Simulation summary

According to r²SCAN, Ga₂GeTe in Aem2 has a volume of 26.6 Å3/atom.

At the r²SCAN level, Al₂Ga₄N₅P in Cm (pressurized to 2 GPa) shows a volume of 12.3 Å3/atom.

According to SevenNet-l3i5 (machine-learned potential), cesium silicofluoride in Fm-3m has a volume of 20.7 Å3/atom. Experimentally, it has a volume of 19.52 Å³/atom (diffraction).

At the HSE level, cadmium monoxide in P6₃mc (pressurized to 16 GPa) shows a volume of 13.7 Å3/atom. Measurements on CdO (Fm-3m) at ambient pressure find a volume of 12.94 Å³/atom (diffraction).

According to r²SCAN, PdPtHf₄ in P4/mmm has a volume of 19.2 Å3/atom.

According to r²SCAN, Fe₄EuCaSi₄ in Cmmm ((010) biaxial strain, ε = -2%) (remark: doubtful) has a volume of 15.5 Å3/atom.

At the HSE06+D3 level, AlAsSe in P21/m shows a volume of 26.9 Å3/atom.

At the HSE level, SrGeBr₆ in Fm-3m shows a volume of 42.0 Å3/atom.

At the r²SCAN level, Cu₂LiSc₂ in I4/mmm shows a volume of 17.5 Å3/atom.

According to rMS-RPBEl, Ti₂PbGeO₆ in Fm-3m (pressurized to 8 GPa) has a volume of 11.6 Å3/atom.

At the BLYP level, Pb₃MgS₃Se in R3m ((0001) biaxial strain, ε = +4.5%) shows a volume of 28.9 Å3/atom.

According to r²SCAN, HfCoMnSi₂ in I-4m2 has a volume of 13.5 Å3/atom.

At the GGA-PBEsol level, InCdAg₆ in P4/mmm shows a volume of 17.5 Å3/atom.

According to rev-vdW-DF2, Al₂Cd₂Te₄Se in P-3m1 has a volume of 29.9 Å3/atom.

According to EAM (force field), Ti₅Co₆Ta in Cmmm has a volume of 14.2 Å3/atom.

According to HSE12, RhNiCs₂S₄ in P2/c (-1% [010] uniaxial strain) has a volume of 22.1 Å3/atom.